Computed values

Formula	Space group	System	Functional	Result	measured
W₂MoO₉	Cmmm	biaxially strained by -2.25% in the (001) plane	GGA-PBEsol	atomic volume 14.4 Å³ per atom	-
SnGe₂Te₃	Cm	-	HSE06@PBE	computed E_g 0.52 eV	-
fluorite-type PtSn₂	Fm-3m	-	DFT-LDA	atomic volume 22.3 Å³ per atom	volume = 22.19 Å³/atom (diffraction)
c-boron phosphide	-	uniaxial [111] strain of -1.5%	GW (G0W0@PBE)	computed E_g 1.78 eV	unstrained BP (F-43m): band gap = 2.1 eV
GaAlNSb	Pmm2	-	GGA-PBEsol	heat of formation -0.18 eV per atom	-
CdMnSe₂	R-3m	biaxially strained by -1.2% in the (0001) plane	MACE-MPA-0 (machine-learned potential)	atomic volume 21.9 Å³ per atom	-
Si₂GeN₄	P2₁/m	uniaxial [010] strain of -1%	GFN1-xTB (tight binding)	electron effective mass 0.97 mₑ	-
γ-TiCu	-	-	r²SCAN	D(E) averaged from about 0.2 eV below to about 0.2 eV above E_F 0.572 states/eV per atom; mean Fermi speed 3.804 10⁵ m/s	-